Computed values

[r2SCAN] Pd2Au8Zn in C2/m: mean atomic volume = 16.7 Å^3/atom
[r2SCAN+U] Ac2NiO6Sc in C2/m: mean atomic volume = 12.8 Å^3/atom
[r2SCAN] Mg2InNbN4 in Pmn21: mean atomic volume = 13.7 Å^3/atom
[r2SCAN] Fe11WY in Imm2: mean atomic volume = 13.3 Å^3/atom
[r2SCAN] Os4Zr11 in Fm-3m: mean atomic volume = 20.4 Å^3/atom
[r2SCAN] GePd2Rh in Fmmm: mean atomic volume = 14.6 Å^3/atom
[r2SCAN] Fe2Ir7Ru3 in Fmmm: mean atomic volume = 13.8 Å^3/atom
[r2SCAN+rVV10] InTe2Y in R-3m: mean atomic volume = 33.2 Å^3/atom
[r2SCAN+U+rVV10] Cl6MnNaRb3 in R-3m: mean atomic volume = 30.9 Å^3/atom
[r2SCAN] La(SeO3)F in P-1: mean atomic volume = 19.2 Å^3/atom
[r2SCAN] Sc4NiZnGa2 in R-3m: mean atomic volume = 17.8 Å^3/atom
[r2SCAN+rVV10] C32H30O8S2 in P-1: mean atomic volume = 9.3 Å^3/atom [experimental value: volume 9.78 Å³/atom (100 K, diffraction)]